LaBi3O6 (Ia-3)
functional: r2SCAN+rVV10
atomic volume: 17 Å³ per atom

Mg3 N1 Te2 (C2/m, No. 12)
functional: r2SCAN+rVV10
atomic volume: 24 Å³ per atom

Cu1 O1 Sr1 (P-6m2, No. 187)
functional: r2SCAN meta-GGA
atomic volume: 19 Å³ per atom

Au2 Bi1 Si3 (P1, No. 1)
functional: r2SCAN meta-GGA
atomic volume: 22 Å³ per atom

Al1 Fe1 O3 (R3c, No. 161)
functional: r2SCAN+U
atomic volume: 9 Å³ per atom
expt.: Al1 Fe1 O3 (Pna21): volume 9.82 Å³/atom (30 K, diffraction)

CuCoScF7 (P21/c)
functional: r2SCAN+U
atomic volume: 12 Å³ per atom

Ca1 Li2 Ni1 S3 (R3m, No. 160)
functional: r2SCAN meta-GGA
atomic volume: 17 Å³ per atom

Nb2 O5 Zr1 (C2/m, No. 12)
functional: r2SCAN meta-GGA
atomic volume: 13 Å³ per atom

Cr3 S12 Sc2 (P321, No. 150)
functional: r2SCAN meta-GGA
atomic volume: 21 Å³ per atom

Sn (P42/ncm), no spin
functional: r2SCAN+rVV10
atomic volume: 36 Å³ per atom
expt.: Sn (I41/amd): volume 27.05 Å³/atom (diffraction)

K2VO(SeO4)2 (Cc)
functional: r2SCAN meta-GGA
atomic volume: 14 Å³ per atom

NaReSiO6 (P-1)
functional: r2SCAN+rVV10
atomic volume: 14 Å³ per atom

Sb3 Sr3 Zn1 (P-1, No. 2), non-spin-polarized
functional: r2SCAN meta-GGA
atomic volume: 34 Å³ per atom

Co1 Ni2 P1 Zr1 (Pmm2, No. 25), non-spin-polarized
functional: r2SCAN+rVV10
atomic volume: 13 Å³ per atom

LaGa2P3 (Pm), no spin
functional: r2SCAN+rVV10
atomic volume: 23 Å³ per atom

Hf1 O2 (P21/m, No. 11)
functional: r2SCAN+U
atomic volume: 12 Å³ per atom
expt.: Hf1 O2 (P21/c): volume 11.53 Å³/atom (diffraction)